Simulation summary

Q: What does PET-OMAD-S+D3(BJ) (machine-learned potential) give for As2Se3 in R-3m?
A: The volume is 21.2 Å³ per atom.
Experiment gives As2Se3 (P21/c) a volume of 25.62 Å³/atom (diffraction).

Task: estimate the PBEsol0 result for Mg4ZnO5 in I4/m.
Answer: volume 9.2 Å³ per atom

Q: What does r²SCAN give for Sn4Si3Ge in Cm?
A: The volume is 27.5 Å³ per atom.

Task: estimate the PET-MAD-S 1.6+D3(BJ) (machine-learned potential) result for CdZnSeTe in I212121.
Answer: volume 28.0 Å³ per atom

Task: estimate the r²SCAN+D3(BJ) result for Ga7AlTe8 in P3m1.
Answer: volume 30.5 Å³ per atom

Q: What does EAM (force field) give for Au2Al in Fm-3m?
A: The volume is 18.7 Å³ per atom.

Q: What does PET-OMat-S (machine-learned potential) give for LaTaC2 in R-3m?
A: The volume is 14.6 Å³ per atom.

Q: What does SOGGA give for NbNi2In in Fm-3m?
A: The volume is 14.1 Å³ per atom.